First-principles data

Within PET-OMAD-S (machine-learned potential), LiH (space group Fm-3m) (remark: without LO-TO splitting) is found to have a top zone-centre optical mode of 541 cm^-1. As measured, it has a highest zone-centre phonon of 590.4 cm⁻¹ (zone-centre TO phonon).
Within PET-OMAD-S (machine-learned potential), chalcopyrite Ga2PAs (space group I-42d) (remark: without LO-TO splitting) is found to have a top zone-centre optical mode of 359 cm^-1.
Within GGA-PBEsol, orthorhombic NbWMo2 (space group Cmmm, orthorhombic) (remark: without LO-TO splitting) is found to have a top zone-centre optical mode of 253 cm^-1.
Within GGA-PBEsol, cubic perovskite KMgF3 (remark: without LO-TO splitting) is found to have a top zone-centre optical mode of 469 cm^-1. As measured, it has a highest zone-centre phonon of 457 cm⁻¹ (at room temperature, by far-infrared reflectivity, on a single crystal).
trigonal TaTiMo (space group P3m1, trigonal) was studied in EAM (force field) (remark: without LO-TO splitting), where its top zone-centre optical mode equals 264 cm^-1.
Within GGA-PBEsol, TiAgCuW (space group P4mm) (remark: without LO-TO splitting) is found to have a top zone-centre optical mode of 252 cm^-1.
tetragonal CdZn2S2Se (space group I-4m2, tetragonal) was studied in GGA-PBEsol (remark: without LO-TO splitting), where its top zone-centre optical mode equals 307 cm^-1.
Within GGA-PBEsol, LiGa3 (space group Pm-3m) (remark: without LO-TO splitting) is found to have a top zone-centre optical mode of 318 cm^-1.
Within DFT-LDA, trigonal ordered Mg0.5Zn0.5Se (space group P3m1, trigonal) (remark: without LO-TO splitting) is found to have a top zone-centre optical mode of 300 cm^-1.
Within GGA-PBE, tetragonal Ca2ZnN2 (space group I4/mmm, tetragonal) (at a pressure of 16 GPa) (remark: without LO-TO splitting) is found to have a top zone-centre optical mode of 721 cm^-1.
Within PET-OMat-S (machine-learned potential), rhombohedral Ti3CN (space group R3m, rhombohedral) (remark: without LO-TO splitting) is found to have a top zone-centre optical mode of 630 cm^-1.
Within GGA-PBEsol, cubic perovskite CsCdF3 (space group Pm-3m, cubic) (+2% isotropic strain within the (001) plane) (remark: without LO-TO splitting) is found to have a top zone-centre optical mode of 403 cm^-1.